Task: estimate the r²SCAN result for CaBiF7 (space group Pmmn).
Answer: mean Li half-cell voltage on discharge to 1.5 V 3.93 V, lithium storage capacity with a lower cutoff voltage of 1.5 V 351 mAh/g and ΔV/V (Li half-cell, discharged to 1.5 V) 8 %

Task: estimate the r²SCAN result for ThNi2Pt3 (space group Imm2).
Answer: magnetic moment 0.00 μB per atom

Q: What does HSE06 give for tetragonal InPaF6 (space group P42/m)?
A: The theoretical E_gap is 2.87 eV.

Q: What does r2SCAN+rVV10 give for cubic NbRu3C (space group Pm-3m)?
A: The mass density is 10.43 g/cm3, the energy relative to competing phases is 215 meV atom⁻¹, the E_coh per atom is 6.96 eV per atom and the total density of states (TDOS) at EF is 0.69 per eV per atom.

Q: What does HSE06 give for tetragonal RbAgO (space group I4/mmm)?
A: The theoretical minimum direct energy gap is 2.89 eV.

Q: What does r²SCAN give for cubic Gd3ZrSbAs3 (space group Pm-3m)?
A: The bulk modulus K is 81 GPa.

Task: estimate the r2SCAN+U result for FeTiO3 (space group P-1).
Answer: mass density 4.73 g/cm3 and energy relative to competing phases -17 meV atom⁻¹
In experiments on FeTiO3 (ilmenite, R-3), the density is 4.79 g/cm³ (298 K, X-ray density).

Task: estimate the r2SCAN+U result for monoclinic NaNiRuO4 (space group Pm).
Answer: heat of formation -1.37 eV per atom

Q: What does r²SCAN give for tetragonal Mn5CoGa2 (space group I-42d)?
A: The mass density is 7.58 g/cm3, the E_coh per atom is 3.49 eV per atom and the total density of states (TDOS) at EF is 0.31 per eV per atom.

Q: What does HSE06 give for SrS (space group Pm-3m)?
A: The magnetic moment is 0.00 μB per atom.

Q: What does GGA-PBE give for orthorhombic K2ZrSe3 (space group Cmc21)?
A: The heat of formation is -1.37 eV per atom.

Task: estimate the r2SCAN+U+rVV10 result for orthorhombic MoReCl7 (space group Cmc21).
Answer: maximum local moment m_max 1.88 μ_B and magnetization 0.00 T

Task: estimate the DFT (HSE06) result for monoclinic LiFe2F6 (space group C2) (start: HSE06).
Answer: energy gap Eg of the HSE06 starting point for one-shot GW 1.66 eV

Q: What does HSE06 give for monoclinic Tb3ScS6 (space group C2/m) (remark: 4f levels left out)?
A: The theoretical minimum direct energy gap is 1.83 eV.

Q: What does GGA-PBE give for orthorhombic K2PtAs2 (space group Cmcm) (spin-unpolarized)?
A: The mass density is 4.82 g/cm3 and the E_coh per atom is 3.15 eV per atom.

Task: estimate the r2SCANh result for Mg2CdZn2S5 (space group I-4m2).
Answer: theoretical minimum direct energy gap 3.44 eV, mass density 3.44 g/cm3 and energy relative to competing phases 26 meV atom⁻¹

Task: estimate the r2SCAN+rVV10 result for Li2VO3Cl (space group C2/m).
Answer: magnetic moment 0.00 μB per atom

Task: estimate the r2SCAN+U result for hexagonal Mn2Mo3O8 (space group P63mc).
Answer: maximum local moment m_max 4.17 μ_B, magnetization 0.00 T and energy of the lowest non-ferromagnetic order relative to the ferromagnetic state -12 meV per magnetic atom
In experiments on it, the ordered moment is 4.3 μB (for Mn, 4.2 K, neutron powder diffraction).

Q: What does r2SCAN+rVV10 give for orthorhombic Na2GeBr4 (space group Cmmm)?
A: The magnetic moment is 0.00 μB per atom.

Task: estimate the r2SCAN+rVV10 result for tetragonal RbLiZnS2 (space group I-4m2).
Answer: atomic volume 21.1 Å^3/atom

Q: What does r²SCAN give for monoclinic BaSrWO5 (space group P21/m)?
A: The shear modulus is 22.9 GPa and the E is 59 GPa.

Q: What does r²SCAN give for cubic Lu3MgN (space group Pm-3m)?
A: The magnetic moment is 0.00 μB per atom.

Task: estimate the PBEsol+DMFT at 600 K with a fixed double counting, paramagnetic result for hexagonal Mo2FeBe3 (space group P63/mmc) (double counting: fixed, kelvin: 600).
Answer: DMFT-calculated electronic gap of the paramagnet 0.0 eV, DMFT mass enhancement 1.7, γ per formula unit (DMFT) 18.2 mJ/(mol K²), maximum single-axis long-lived local moment of the paramagnetic phase from DMFT 0.9 μ_B and maximum DMFT instantaneous local moment √⟨m_z²⟩ 1.89 μ_B

Q: What does r²SCAN give for tetragonal Ni4Be2GaSi (space group P4/mmm)?
A: The heat of formation is -0.40 eV per atom.